Simulation summary

* SrIn2Se4 [Cccm]: CHGNet 0.3.0 (machine-learned potential) volume 30.8 Å3/atom
* RuPtNi₂Ge₄ [Pm], +2.4% biaxial strain in the (001) plane: MACE-MPA-0 (machine-learned potential) volume 15.3 Å3/atom
* SnWTe4 [P2/m]: PET-OMAD-S (machine-learned potential) volume 28.0 Å3/atom
* NbTa3Si4 [Pmmm]: DFT-PBE volume 15.8 Å3/atom
* TiNb₂TaC₄ [P2/m]: r2SCAN+rVV10 volume 10.9 Å3/atom
* TaNbSi₂C₄ [P3m1], P3m1 order with 30% unlike pairs: PET-OMat-S (machine-learned potential) volume 12.4 Å3/atom
* Zr2NbRu3Si3 [Amm2], -2% uniaxial strain along [010]: PET-OMAD-S (machine-learned potential) volume 15.1 Å3/atom
* rock-salt SnSe: WC volume 27.0 Å3/atom [expt.: volume = 27.27 Å³/atom (diffraction)]
* CsCl-type LaZn: DFT-PBE volume 26.7 Å3/atom [expt.: volume = 26.37 Å³/atom (diffraction)]
* CrBO₃ [R3̄c]: MACE-MPA-0 (machine-learned potential) volume 9.0 Å3/atom [expt.: volume = 8.59 Å³/atom (diffraction)]
* Cu2ZnSiSe4 [P-3m1]: PBE+D3(BJ) volume 21.2 Å3/atom
* Ba₂TiSnO₆ [P4/mmm], at 5 GPa: PET-MAD-S 1.6 (machine-learned potential) volume 13.1 Å3/atom